| formula | symmetry | system | theory | remark | highest-frequency Γ mode without LO–TO splitting [cm⁻¹] | measured |
|---|---|---|---|---|---|---|
| YAl2 | #191 | +1% biaxial strain in the (0001) plane | HSE06 | without LO-TO splitting | 350 | - |
| InAl3P3As | #25 | - | r2SCAN | without LO-TO splitting | 450 | - |
| 2H-Si | - | +3% biaxial strain in the (10-10) plane | PBEsol | without LO-TO splitting | 486 | unstrained Si (4-layer polytype, P63/mmc): highest zone-centre phonon 516 cm⁻¹ (powder, Raman at room temperature) |
| FeB | #63 | +6.75% shear strain between [100] and [001] | HSE12s | doubtful; without LO-TO splitting | 969 | - |
| KLu2NbO6 | #12 | - | PBEsol | without LO-TO splitting | 788 | - |
| TaW2S4 | C2/m | - | PET-OMat-S (machine-learned potential) | without LO-TO splitting | 393 | - |
| Nb3Cu | #65 | - | PBEsol | without LO-TO splitting | 232 | - |
| LiHgBiF6 | #143 | - | r2SCAN | without LO-TO splitting | 415 | - |
| NiAuIn | #74 | +1% uniaxial strain along [010] | PBEsol | without LO-TO splitting | 253 | - |
| Cu2CdSiSSe3 | #8 | +1.6% uniaxial strain along [100], other dimensions held | r2SCAN | without LO-TO splitting | 450 | - |
| In2SbBi | #122 | - | r2SCAN | without LO-TO splitting | 170 | - |
| SrAgZn2Ga | #44 | - | PET-OMAD-S (machine-learned potential) | without LO-TO splitting | 186 | - |
| MgBeGe2P4 | #82 | +2% biaxial strain in the (110) plane, other dimensions held | HSE06 | without LO-TO splitting | 501 | - |
| SrHg3Ga | I4mm | -1.5% uniaxial strain along [100] | r2SCAN | without LO-TO splitting | 174 | - |
| LuScTe2BrCl | #25 | - | r²SCAN+D3(BJ) | without LO-TO splitting | 275 | - |
| ScGe2SbTe5 | #8 | - | HSE06 | without LO-TO splitting | 214 | - |
| antiperovskite Cr3PtN | - | - | SevenNet-0 (machine-learned potential) | not the ground state; without LO-TO splitting | 575 | - |
| PdAuIn2 | #164 | -3% biaxial strain in the (0001) plane | PBEsol | without LO-TO splitting | 173 | - |
| InGa2B2As5 | #160 | - | PBEsol | without LO-TO splitting | 627 | - |
| SrCa2O3 | #164 | at 3 GPa | r2SCAN | without LO-TO splitting | 518 | - |
| Pd3Se2 | R32 | - | PBEsol | without LO-TO splitting | 223 | - |
| ordered MoGe0.25Si1.75 | #25 | - | PBEsol | without LO-TO splitting | 448 | - |
| LiH | #160 | -1.5% biaxial strain in the (0001) plane | r2SCAN | without LO-TO splitting | 1183 | unstrained LiH (Fm-3m): highest zone-centre phonon 590.4 cm⁻¹ (zone-centre TO phonon) |
| Ca3Sn2O7 | #65 | - | r2SCAN | without LO-TO splitting | 866 | - |